Simulation summary

r2SCAN+rVV10 predicts that PtSnS$_3$Se in No. 8 has an atomic volume of 22 Å3/atom.
In experiments on unstrained BP (F-43m), the volume is 11.68 Å³/atom (diffraction). PET-OMAD-S+D3(BJ) (machine-learned potential) predicts that wurtzite boron phosphide (+1.6% uniaxial deformation along [0001]) has an atomic volume of 11 Å3/atom.
MACE-MPA-0 (machine-learned potential) gives GaAl$_3$SiO$_8$ in No. 8 a Hill-averaged shear modulus G$_H$ of 97.05 GPa, an E$_{Hill}$ of 247.1 GPa, a largest normal-mode wavenumber at the simulation cell's Brillouin-zone center of 889.7 cm-1, a mixing enthalpy with respect to C2/m Al$_4$SiO$_8$ and C2/m Ga$_4$SiO$_8$ of 10.54 meV atom⁻¹, a Poisson's ratio (Hill) of 0.273 and a polycrystalline P-wave velocity of 8.962 km s⁻¹.
DFT (PBEsol) predicts that Pd$_3$NaB in No. 191 has a formation enthalpy of -0.3 eV atom⁻¹.
r2SCAN meta-GGA predicts that CuNa$_2$LiO$_2$ in No. 139 has a formation enthalpy of -1.3 eV atom⁻¹.
DFT (PBEsol) gives CdSiN$_2$ in No. 122 (pressure: 20 GPa) an atomic volume of 11 Å3/atom.
DFT (PBEsol) gives PdRbCsCl$_4$ in No. 47 (remark: doubtful) a conduction-band effective mass of 1.29 m_0.
r2SCAN+D3(BJ) gives ZnAt2 in P-3m1 a formation enthalpy of -0.6 eV atom⁻¹.
r2SCAN meta-GGA gives BeK$_2$RbCsAs$_2$ in No. 160 a conduction-band effective mass of 0.29 m_0.
MACE-MPA-0 (machine-learned potential) predicts that ordered Sn$_{0.25}$Si$_{0.25}$Ge$_{0.5}$ in No. 115 (pressure: 2 GPa) has an atomic volume of 24 Å3/atom.
rev-vdW-DF2 predicts that HfSc$_2$Te$_4$ in No. 65 (under biaxial strain of +2% in the (001) plane) has an atomic volume of 29 Å3/atom.
mBEEF predicts that MnRuNiAl in F-43m has a magnetization M of 1.0 μB per atom.
r2SCAN-L predicts that Rh$_3$Cr in No. 221 has an atomic volume of 14 Å3/atom.
HSE06 hybrid DFT gives MoTi$_3$ in No. 74 an atomic volume of 16 Å3/atom.
MEAM (force field) predicts that CoNi5 in P4/mmm has a Hill-averaged shear modulus G$_H$ of 94.12 GPa, an E$_{Hill}$ of 243.2 GPa, a C$_{11}$ of 342.6 GPa, a C$_{12}$ of 87.13 GPa, a C$_{13}$ of 155.1 GPa and a C$_{33}$ of 271.4 GPa.
DFT (PBEsol) gives Co$_2$Mn in No. 227 an atomic volume of 12 Å3/atom.